hybrid DFT (HSE06) predicts that rutile stannic oxide (-0.75% biaxial strain parallel to (100)) has a length of lattice vector c of 3.165 Å, a theoretical density of 6.981 g/cm³, a mean distance to the closest neighbouring atom of 2.052 Å, a shortest O–neighbor distance in the first coordination shell of 2.052 Å, a longest O bond length in the first coordination shell of 2.059 Å and a strain perpendicular to the (100) plane of 0.954 %. In experiments on unstrained SnO2 (P42/mnm), the density is 7 g/cm³ (288 to 298 K). In experiments on unstrained SnO2 (rutile, P42/mnm), a = 4.737, c = 3.186 Å (diffraction).
hybrid DFT (HSE06) gives Sc2GaAlN4 (space group P4/mmm) (at 3 GPa) a unit-cell edge length a of 3.055 Å, a length of lattice vector c of 8.671 Å, a theoretical density of 4.979 g/cm³, a mean distance to the closest neighbouring atom of 2.129 Å, a shortest Sc–neighbor distance in the first coordination shell of 2.139 Å and a longest Sc bond length in the first coordination shell of 2.196 Å.
PET-MAD-S 1.6 (machine-learned potential) gives Li6TePo2 (space group Immm, orthorhombic) a Debye temperature from elastic constants of 220.5 K.
DFT (LDA) predicts that intermetallic Ni5AuSn6 (space group R-3, rhombohedral) (at 4 GPa) has a cell volume per atom of 16.8 Å³/atom.
DFT-PBEsol predicts that Mg6In2O (space group P4/mmm) has a B0 of 53 GPa.
r²SCAN+SOC predicts that Mo3Pb (space group Pm-3n) (on the lattice of Mo3Sn) has a density of electronic states g(E) within roughly 0.2 eV on either side of the Fermi level of 0.587 states/eV per atom.
OFR2 predicts that Sc2TeS (space group P63/mmc, hexagonal) (-1.2% biaxial strain parallel to (0001)) has a cell volume per atom of 20.3 Å³/atom.
r²SCAN+rVV10 gives TlSrFCl2 (space group P21/m, monoclinic) (in the unit cell of TlCdFCl2) a calculated Eg of 4.55 eV.
DFT-PBEsol predicts that Ba4GeAs (space group P4/mmm, tetragonal) has a cell volume per atom of 39.6 Å³/atom.
DFT (r2SCAN) gives BaCN2 (space group R-3m) (remark: without LO-TO splitting) a top zone-centre optical mode of 2033 cm-1. In experiments on BaCN2 (tetragonal, I4/mcm), the highest zone-centre phonon is 1960 cm⁻¹ (powder, FT-IR).
DFT (r2SCAN) predicts that the hafnium zirconium tantalum nitride HfZr3Ta4N4 (space group I4mm, tetragonal) has a density of electronic states g(E) within roughly 0.4 eV on either side of the Fermi level of 0.423 states/eV per atom.
BEEF-vdW gives the manganese aluminum silicide MnAlSi (space group I4mm, tetragonal) a lowest zone-center optical phonon frequency (negative if imaginary) of 302.5 cm-1.
CHGNet 0.3.0 (machine-learned potential) gives Ga4Sb3P (space group P-43m, cubic) (-3% [111] uniaxial strain) a cell volume per atom of 26.8 Å³/atom.
WC predicts that Ta2PtGa3 (space group R-3m) has a density of electronic states g(E) within roughly 0.2 eV on either side of the Fermi level of 0.396 states/eV per atom.
rMS-RPBEl predicts that intermetallic PtPdAgIn (space group Pmmm, orthorhombic) has a ΔEf of -0.35 eV atom⁻¹.
DFT (r2SCAN) predicts that the indium gallium aluminum antimonide InGaAl2Sb4 (space group P-4m2, tetragonal) has a CBM effective mass of 0.13 mₑ.